Computed values

Within HSE06, SnIn2ZnP4 (Fmm2) is found to have a unit-cell edge length c of 11.58 Å, a crystal density of 4.612 g/cm³ and a mean nearest-neighbor separation of 2.461 Å. Within PBEsol, MnPt9Au2 (P4/mmm) (-0.75% biaxial strain in the (100) plane) is found to have a unit-cell edge length c of 11.75 Å, a crystal density of 20.25 g/cm³, a mean nearest-neighbor separation of 2.736 Å, a shortest Mn–neighbor distance in the first coordination shell of 2.695 Å, a longest Mn bond length in the first coordination shell of 2.774 Å and a strain along the (100) plane normal of 1.022 %. Experimentally, C4H7I2NS2 (Cc) has a = 16.121, b = 5.95, c = 13.105 Å (293 K, X-ray diffraction, on the paper's own axes). Within r2SCAN, C4H7I2NS2 (Cc) (uniaxial strain ε = +1.6% along [010]) (remark: doubtful: two programs disagree under PBEsol) is found to have a unit-cell edge length c of 12.88 Å. Experimentally, WCaO4 (scheelite, I41/a) has a = 5.24, c = 11.374 Å (298 K, recovered after high-pressure laser heating, powder XRD). Experimentally, unstrained WCaO4 (I41/a) has a density of 6.06 g/cm³ (phosphor). WCaO4 (I4_1/a) (+2% biaxial strain parallel to (100)) was studied in r2SCAN, where its unit-cell edge length c equals 11.59 Å, its crystal density equals 5.952 g/cm³, its mean nearest-neighbor separation equals 1.911 Å, its shortest O–neighbor distance in the first coordination shell equals 1.795 Å, its longest O bond length in the first coordination shell equals 1.805 Å and its strain along the (100) plane normal equals -1.674 %. In experiments on unstrained Sn2Ru (I4/mcm), a = 6.389, c = 5.693 Å (diffraction). Sn2Ru (I4/mcm) (uniaxial strain ε = -1.6% along [100]) was studied in r2SCAN, where its unit-cell edge length c equals 5.800 Å, its crystal density equals 9.613 g/cm³, its mean nearest-neighbor separation equals 2.777 Å, its shortest Ru–neighbor distance in the first coordination shell equals 2.777 Å, its longest Ru bond length in the first coordination shell equals 2.900 Å and its mean transverse strain ε_trans equals 0.471 %. CoFeRu4Sc6 (P4/mmm) (uniaxial strain ε = +1% along [100]) was studied in PBEsol, where its unit-cell edge length c equals 18.80 Å, its crystal density equals 6.979 g/cm³, its mean nearest-neighbor separation equals 2.717 Å, its shortest Ru–neighbor distance in the first coordination shell equals 2.705 Å, its longest Ru bond length in the first coordination shell equals 3.220 Å and its mean transverse strain ε_trans equals -0.265 %. In experiments on Ge (γ, tP12, P43212), the density is 5880 kg/m³ (metastable, decompressed from high pressure). In experiments on unstrained Ge (st12, P43212), a = 5.93, c = 6.98 Å. Within HSE06, Ge-III (+1.5% biaxial strain parallel to (100)) is found to have a unit-cell edge length c of 7.169 Å, a crystal density of 5.679 g/cm³, a mean nearest-neighbor separation of 2.487 Å, a shortest Ge–neighbor distance in the first coordination shell of 2.487 Å, a longest Ge bond length in the first coordination shell of 2.532 Å and a strain along the (100) plane normal of -0.355 %. Within r2SCAN, SrCaRu2O6 (C2/m) (remark: doubtful: two programs disagree under PBEsol) is found to have a unit-cell edge length c of 14.69 Å. Al8Au (I4/mmm) (+0.75% biaxial strain parallel to (100)) was studied in r2SCAN, where its unit-cell edge length c equals 4.006 Å, its crystal density equals 4.740 g/cm³, its mean nearest-neighbor separation equals 2.811 Å, its shortest Al–neighbor distance in the first coordination shell equals 2.806 Å, its longest Al bond length in the first coordination shell equals 2.859 Å and its strain along the (100) plane normal equals -0.526 %. Experiment gives unstrained LiBGeO4 (I-4) a = 4.502, c = 6.901 Å (diffraction). Within PBEsol, LiBGeO4 (I-4) (-0.5% biaxial strain parallel to (110)) is found to have a unit-cell edge length c of 6.865 Å, a crystal density of 3.673 g/cm³, a mean nearest-neighbor separation of 1.588 Å, a shortest Li–neighbor distance in the first coordination shell of 1.977 Å, a longest Li bond length in the first coordination shell of 1.984 Å and a strain along the (110) plane normal of 0.352 %. HfRb4Te4 (I-42m) was studied in HSE06 (remark: doubtful: two programs disagree under PBEsol), where its unit-cell edge length c equals 14.77 Å. In experiments on Cu2OCl2 (Fddd), a = 7.462, b = 9.603, c = 9.699 Å (diffraction, on the paper's own axes) and the density is 4080 kg/m³. Within PBEsol, melanothallite (Cu2OCl2) is found to have a unit-cell edge length c of 9.759 Å, a crystal density of 4.041 g/cm³ and a mean nearest-neighbor separation of 2.061 Å. As measured, unstrained Co2Al5 (P63/mmc) has a density of 4.329 g/cm³ (X-ray). As measured, unstrained Co2Al5 (hexagonal, P63/mmc) has a = 7.671, c = 7.62 Å. Co2Al5 (P63/mmc) (+0.8% biaxial strain in the (11-20) plane) was studied in r2SCAN, where its unit-cell edge length c equals 7.571 Å, its crystal density equals 4.414 g/cm³, its mean nearest-neighbor separation equals 2.369 Å, its shortest Al–neighbor distance in the first coordination shell equals 2.328 Å, its longest Al bond length in the first coordination shell equals 3.092 Å and its strain along the (11-20) plane normal equals -0.508 %. In5MnLa (P4/mmm) (+1% biaxial strain parallel to (100)) was studied in PBEsol, where its unit-cell edge length c equals 7.678 Å, its crystal density equals 7.601 g/cm³, its mean nearest-neighbor separation equals 2.920 Å, its shortest Mn–neighbor distance in the first coordination shell equals 2.754 Å, its longest Mn bond length in the first coordination shell equals 2.784 Å and its strain along the (100) plane normal equals -0.623 %. Within PBEsol, CoLa2 (R-3m) (remark: doubtful) is found to have a unit-cell edge length c of 17.45 Å. Li2SiWO6 (R-3) (R-3 atomic arrangement with 0% mixed pairs) was studied in r2SCAN (remark: doubtful), where its unit-cell edge length c equals 28.59 Å. Within r2SCAN, VTaSiC3 (P3m1) (-1% uniaxial strain along [1-100]) is found to have a unit-cell edge length c of 8.175 Å, a crystal density of 6.874 g/cm³, a mean nearest-neighbor separation of 1.941 Å, a shortest Si–neighbor distance in the first coordination shell of 1.915 Å, a longest Si bond length in the first coordination shell of 1.924 Å and a mean transverse strain ε_trans of 0.248 %. Within r2SCAN+D3(BJ), TeO2H2 (P4/mmm) (remark: doubtful: two programs disagree under rev-vdW-DF2) is found to have a unit-cell edge length c of 6.738 Å. In experiments on unstrained FeBiO3 (R3c), the density is 8.4 g/cm³. Within r2SCAN+rVV10, tetragonal FeBiO3 (uniaxial strain ε = -1.5% along [100]) is found to have a unit-cell edge length c of 4.728 Å, a crystal density of 8.051 g/cm³, a mean nearest-neighbor separation of 1.981 Å, a shortest Fe–neighbor distance in the first coordination shell of 1.835 Å, a longest Fe bond length in the first coordination shell of 1.979 Å and a mean transverse strain ε_trans of 0.602 %. Within r2SCAN, ordered Hf0.5Zr0.5B2 (P6/mmm) (-2% biaxial strain parallel to (10-10)) is found to have a unit-cell edge length c of 6.893 Å, a crystal density of 8.888 g/cm³, a mean nearest-neighbor separation of 2.025 Å, a shortest B–neighbor distance in the first coordination shell of 1.793 Å, a longest B bond length in the first coordination shell of 1.836 Å and a strain along the (10-10) plane normal of 0.643 %. Experiment gives unstrained MgGeN2 (Pna21) a density of 4.41 g/cm³ (X-ray density, X-ray powder diffraction). Within HSE06, MgGeN2 (R-3m) (uniaxial strain ε = +1% along [1-100]) is found to have a unit-cell edge length c of 14.85 Å, a crystal density of 5.526 g/cm³, a mean nearest-neighbor separation of 2.064 Å, a shortest Ge–neighbor distance in the first coordination shell of 2.022 Å, a longest Ge bond length in the first coordination shell of 2.048 Å and a mean transverse strain ε_trans of -0.184 %. Cu2IrCoHf2Sc2 (P-4m2) (+3% biaxial strain parallel to (100)) was studied in r2SCAN, where its unit-cell edge length c equals 6.606 Å, its crystal density equals 10.13 g/cm³, its mean nearest-neighbor separation equals 2.735 Å, its shortest Hf–neighbor distance in the first coordination shell equals 2.710 Å, its longest Hf bond length in the first coordination shell equals 3.405 Å and its strain along the (100) plane normal equals -2.873 %. Measurements on unstrained MgCN2 (R-3m) find a = 3.273, c = 14.128 Å (powder X-ray diffraction). Within HSE06, MgCN2 (R-3m) (-1% biaxial strain parallel to (11-20)) is found to have a unit-cell edge length c of 13.95 Å, a crystal density of 2.479 g/cm³, a mean nearest-neighbor separation of 1.457 Å, a shortest Mg–neighbor distance in the first coordination shell of 2.176 Å, a longest Mg bond length in the first coordination shell of 2.196 Å and a strain along the (11-20) plane normal of 0.725 %. MnNa2SiSe4 (P-4) (+1% biaxial strain parallel to (100)) was studied in PBEsol, where its unit-cell edge length c equals 8.967 Å, its crystal density equals 3.596 g/cm³, its mean nearest-neighbor separation equals 2.478 Å, its shortest Se–neighbor distance in the first coordination shell equals 2.288 Å, its longest Se bond length in the first coordination shell equals 2.480 Å and its strain along the (100) plane normal equals -0.911 %.